CoCrO4 (I-4) by r2SCAN+U -> atomic volume 20.0 Å^3/atom; vs expt.: CoCrO4 (Cmcm): volume = 11.92 Å³/atom (diffraction)
LaMnPO (P4/nmm) by HSE06 -> computed bandgap 1.86 eV; vs expt.: band gap = 1.0 eV (295 K, infrared transmission)
ThHfBr8 (C2) by r2SCAN+rVV10 -> formation energy -1.70 eV per atom
MnAlSi (I4mm) by PBE -> total magnetic moment per atom 0.00 Bohr magnetons per atom
Lu3YO6 (C2/m) by r2SCAN+rVV10 -> total magnetic moment per atom 0.00 Bohr magnetons per atom
HgVO3 (R-3) by r2SCAN+U -> formation energy -1.68 eV per atom
Ti4H3 (P4_2/mmc) by r2SCAN -> crystal density 4.16 g/cm3, atomisation energy per atom 4.00 eV per atom, density of states at the Fermi level 0.56 per eV per atom
NaMgSiAs4P (I-4) by r2SCAN -> crystal density 3.62 g/cm3, atomisation energy per atom 3.04 eV per atom